First-principles data

Crystal & Symmetry & Case & Theory & Remark & Result & experimental value \\
\hline
Ge1 Ni3 Pt1 Si3 & Pm & under biaxial strain of -1% in the (010) plane & GGA-PBEsol & - & density of states within about 0.2 eV of the Fermi energy 0.299 states/eV per atom & - \\
S1 Se1 W1 & - & free-standing 2D crystal & HSE & doubtful & EA 3.09 eV & - \\
Cr1 Nb1 S4 & P-6m2 & under biaxial strain of -1% in the (0001) plane & rVV10 & doubtful & lattice constant a 3.205 Å; cell length c 12.17 Å; mass per unit volume 4.190 g/cm^3; mean nearest-neighbour distance 2.407 Å; minimum distance from Nb to its nearest neighbors 2.468 Å; largest Nb–ligand distance in the first coordination shell 2.468 Å & - \\
Hg1 Pb1 S3 Sn1 & I4mm & - & PET-OMAD-S (machine-learned potential) & - & formation energy per atom -0.35 eV per atom & - \\
Ge1 Nb1 O8 Si1 Y1 & I-4m2 & - & r²SCAN & - & mass per unit volume 4.947 g/cm^3; mean nearest-neighbour distance 1.764 Å; lattice constant a 6.728 Å; cell length c 6.089 Å; mean distance between the yttrium site and the 8 closest atoms 2.301 Å & - \\
O6 Pb2 Sn1 Ti1 & P4/mmm & - & MACE-MPA-0 (machine-learned potential) & - & lowest zone-center optical phonon frequency (negative if imaginary) -166.1 cm-1 & - \\
Al3 As1 N1 P1 & P3m1 & - & PET-OMAD-S (machine-learned potential) & - & average volume per atom 17.5 A^3/atom & - \\
Au3 F6 Li2 & C2/m & - & SevenNet-0 (machine-learned potential) & without LO-TO splitting & ω$_{max}$(Γ) 482 cm-1 & - \\
cubic zinc selenide & - & +2% biaxial strain parallel to (001), zero out-of-plane strain & RPBE & - & theoretical energy band gap 1.03 eV & unstrained ZnSe (zincblende, F-43m): band gap 2.71 eV (300 K) \\
Mo1 N2 V1 & P6$_3$/mmc & - & AM05 & - & density of states within about 0.2 eV of the Fermi energy 0.421 states/eV per atom & - \\
CoTi2 & Fm-3m & - & GGA-PBEsol & - & density of states within about 0.2 eV of the Fermi energy 0.963 states/eV per atom; isotropically averaged Drude plasma energy 4.526 eV; orientation-averaged ρλ product 8.307 10⁻¹⁶ Ω m² & - \\
As2 Mn2 Sr1 & P-3m1 & FM spin arrangement & GGA-PBEsol & - & lattice constant a 3.948 Å; cell length c 7.262 Å; mass per unit volume 5.884 g/cm^3; mean nearest-neighbour distance 2.504 Å & - \\
silica (SiO$_2$) & P6$_3$22 & under biaxial strain of +2.4% in the (0001) plane & GGA-PBEsol & - & average volume per atom 16.6 A^3/atom & unstrained SiO2 (P3221): volume 13.03 Å³/atom (diffraction) \\
ordered Bi$_2$S$_{1.5}$Te$_{1.5}$ & - & free-standing 2D crystal, biaxially strained in plane by +2.4% & GGA-PBEsol & - & valence band maximum below the vacuum level 5.67 eV & - \\
InGaNAs & R3m & -1% biaxial strain in the (11-20) plane & DFT-LDA & - & cell length c 19.38 Å; mass per unit volume 6.293 g/cm^3; mean nearest-neighbour distance 2.197 Å; minimum distance from As to its nearest neighbors 2.452 Å; largest As–ligand distance in the first coordination shell 2.518 Å; strain along the (11-20) plane normal 1.034 % & - \\
Ge1 O6 Si2 & C222 & under biaxial strain of -1.6% in the (001) plane & GGA-PBE & doubtful: it includes the strain energy of another functional's geometry & ΔE vs. the undeformed cell 7.218 meV per atom & - \\